First-principles data

## LiC2O2 (C2/m)
DFT-r2SCAN results
volume: 11 Å³ per atom

## InAlGa2TeSe3 (Cm)
DFT (LDA) results
volume: 26 Å³ per atom

## Heusler LiAg2In
DFT-PBEsol results
volume: 17 Å³ per atom
experiment: volume 17.72 Å³/atom (diffraction)

## KICl2 (P63/mmc)
DFT-r2SCAN results
volume: 42 Å³ per atom
experiment: KICl2 (P21/c): volume 33.47 Å³/atom (diffraction)

## La6CuAuGa4 (I4/mmm, no. 139)
DFT-r2SCAN results
volume: 27 Å³ per atom

## YSc5N6 (P-3m1, no. 164)
DFT-HSE06 results
volume: 12 Å³ per atom

## TaNi5 (P-62m), -1.5% uniaxial strain along [0001]
OFR2 results
volume: 11 Å³ per atom

## V2Ru3Zn (P4/mmm, no. 123)
AM05 results
volume: 13 Å³ per atom

## ScFeO3 (Amm2, no. 38)
TM results
remark: not the ground state
volume: 13 Å³ per atom

## HgCd2S3 (I-4m2)
PET-OMAD-S (machine-learned potential) results
volume: 25 Å³ per atom

## HfZrS2Se2 (P1, no. 1)
r2SCAN+D3(BJ) results
volume: 24 Å³ per atom

## Ba6HfO8 (Fm-3m)
AM05 results
volume: 20 Å³ per atom